First-principles data

Ga6N2P3As [P3m1] was studied in HSE06 hybrid DFT, where its calculated VBM–CBM gap equals 0.0 eV. hexagonal Ti₄Al₃ [P6/mmm] was studied in HSE06 hybrid DFT, where its calculated VBM–CBM gap equals 0.0 eV. Within DD-r2SCANH, monoclinic IBr [P2₁/c] (at 4 GPa) is found to have a calculated VBM–CBM gap of 1.6 eV. Within AM05, NiW3B4 [Cm] (+3.6% shear strain between [100] and [010]) is found to have a calculated VBM–CBM gap of 0.0 eV. Within HSE06 hybrid DFT, monoclinic Zn₃PI₃ [Pm] is found to have a calculated VBM–CBM gap of 3.0 eV. Within optPBE-vdW, monoclinic Pd₃Pt₅B₄ [Cm] is found to have a calculated VBM–CBM gap of 0.0 eV. Within HSEsol, ScNbO4 [Cmc21] (+1.6% biaxial strain in the (001) plane) is found to have a calculated VBM–CBM gap of 4.3 eV. Experiment gives ScNbO4 (P2/c) an optical gap of 4.8 eV (from a fit with excitons, not a Tauc plot, at room temperature, by diffuse reflectance, on a powder). Within r2SCAN-L, trigonal CdAs₂O₆ [P3̄1m] (on the lattice of MgAs2O6) is found to have a calculated VBM–CBM gap of 3.0 eV. Within CAM-B3LYP, rhombohedral AuRhS₂ [R3̄m] is found to have a calculated VBM–CBM gap of 4.3 eV. Ba2CaPbTe4 [P2/m] was studied in ωB97X, where its calculated VBM–CBM gap equals 6.6 eV. Within r2SCAN meta-GGA, Ti2TaVMn [Fmm2] is found to have a calculated VBM–CBM gap of 0.0 eV. rhombohedral InGaY₂N₄ [R3m] was studied in r2SCAN+D3(BJ), where its calculated VBM–CBM gap equals 1.1 eV. Within HISS+SOC, monoclinic PtAu₃ [C2/m] (+2.4% biaxial strain in the (001) plane, other dimensions held) is found to have a calculated VBM–CBM gap of 0.0 eV. Within DFT (PBEsol), triclinic AgMnInSe₃ [P1] is found to have a calculated VBM–CBM gap of 0.3 eV. monoclinic LiNiO₂ [P2₁/c] was studied in HSE06 hybrid DFT, where its calculated VBM–CBM gap equals 2.1 eV. In experiments on LiNiO2 (R-3m), the band gap is 0.4 eV (powder). Within HSEsol, tetragonal NbNi₂ [I4/mmm] is found to have a calculated VBM–CBM gap of 0.0 eV. tetragonal RbKH₂Cl₄ [I422] was studied in DD-RSH-CAM+SOC, where its calculated VBM–CBM gap equals 9.0 eV. orthorhombic CoGe₂ [Cmce] (+3% biaxial strain in the (100) plane) was studied in DFT-LDA, where its calculated VBM–CBM gap equals 0.0 eV. As measured, unstrained CoGe2 (phase not stated) has a band gap of 0 eV (metallic, no gap). Within HSE06 hybrid DFT, tetragonal Sc₃RuAg₂ [P4/mmm] (on the lattice of Sc3RuPt2) is found to have a calculated VBM–CBM gap of 0.0 eV. L12 Pd3Sn [Pm-3m] (+1.2% biaxial strain in the (001) plane) was studied in DFT (PBEsol), where its calculated VBM–CBM gap equals 0.0 eV. Within r2SCAN meta-GGA, orthorhombic AlBN₂ [Pmc2₁] (at 2 GPa) is found to have a calculated VBM–CBM gap of 4.8 eV. MgGeO3 [P21/m] was studied in LDA (VWN), where its calculated VBM–CBM gap equals 3.2 eV. As measured, MgGeO3 (Pbca) has an optical gap of 5.68 eV (polycrystal, 295 K, diffuse reflectance). Within HSE12s, cubic diamond (C) is found to have a calculated VBM–CBM gap of 5.4 eV. As measured, C (Fd-3m) has a band gap of 5.45 eV (diamond, undoped). Sn4S3SeTe4 [P3m1] was studied in HSE06 hybrid DFT, where its calculated VBM–CBM gap equals 0.0 eV.